We ran DFT (PBEsol) on Ni₃SnBiS₂ (space group R3̄m) and found that its ρ(300 K) is 17.8 μΩ·cm.

We ran HSE06 hybrid DFT on KCl₃·2H₂O (space group P1̄) and found that its calculated minimum direct energy gap is 3.43 eV.

We ran r2SCAN+rVV10 with independent particles and HSE06's gap on Ge₆SiAs₄ (space group Cm) and found that its electronic contribution to the relative permittivity at the independent-particle level is 14.30, its polarization anisotropy of the absorption onset is 0.27 eV, its theoretical maximum solar cell efficiency for a film 30 nm thick is 6.8 % and its α at λ = 589 nm is 18.17 per μm.

When K₂O (space group Pnma) is calculated with r2SCAN with independent particles and HSE06's gap, the electronic contribution to the relative permittivity at the independent-particle level is 2.96, the ν_d is 23.1, the polarization anisotropy of the absorption onset is 0.16 eV and the α at λ = 589 nm is 0.00 per μm.

When LuRh₃B₂ (space group P6/mmm) is calculated with DFT (PBEsol), the net magnetic moment μ is 0.00 Bohr magnetons per atom.

When Ru₂H (space group P3̄1m) is calculated with time-dependent LDA, the main EELS peak energy (TDDFT) is 30.8 eV.

When ScSnAsS₂ (space group Pmn2₁) (temperature: 300) is calculated with Boltzmann equation in PET-OMAD (on a structure that the potential relaxed and DFT didn't), the phonon mean free path at 50% cumulative lattice thermal conductivity at 300 K (BTE, machine-learning potential) is 28.0 nm.

When BaTl₂In₂ (space group I4/mmm) is calculated with r2SCAN meta-GGA, the cell volume per atom is 31.7 Å^3/atom.

When MoNiSi (space group Pnma) is calculated with r2SCAN, from the optical spectrum, the free-carrier plasma energy is 2.17 eV.

We ran r2SCAN, from the optical spectrum on Li13Mg8Cu15Sb4 (space group P-3m1) and found that its free-carrier plasma energy is 3.43 eV.

When VBe₄C₃ (space group P6₃/mmc) is calculated with r2SCAN meta-GGA, the formation energy per atom is -0.29 eV per atom.

In the lab, Ho2O3 (Ia-3) shows a shear modulus of 65.54 GPa (polycrystal, sonic resonance) and a Young's modulus of 175 GPa. We ran r2SCAN meta-GGA on Ho2O3 (space group P-3m1) and found that its shear elastic modulus is 55 GPa and its E-modulus is 148 GPa.

In experiments on CoF3 (R-3c), the formation enthalpy is -193.8 kcal/mol (298 K). We ran r2SCAN+U on CoF3 (space group C2/c) and found that its formation energy per atom is -2.13 eV per atom.

When CsCo₂NbS₆ (space group C2) (temperature: 300) is calculated with r2SCAN meta-GGA, the max. principal κ_L (300 K, BTE, r2SCAN) is 1.38 W/m-K, the isotope-pure κ_ph at T = 300 K, averaged over directions (BTE, r2SCAN) is 1.04 W/m-K, the τ_4ph⁻¹/τ_tot⁻¹ for heat-carrying modes (r2SCAN-BTE, T = 300 K) is 11 % and the mean free path above which phonons carry half of the heat at 300 K (Boltzmann transport, r²SCAN) is 6.0 nm.

We ran r2SCAN+rVV10 on K₂PdS₂ (space group Immm) and found that its volumetric mass density is 3.49 g/cm^3, its E_hull (compound itself excluded from the hull) is -82 meV/atom and its cohesive energy of the solid is 3.57 eV per atom.

We ran r2SCAN+rVV10 on ZnZr(BO₃)₂ (space group R3̄) and found that its cell volume per atom is 9.8 Å^3/atom.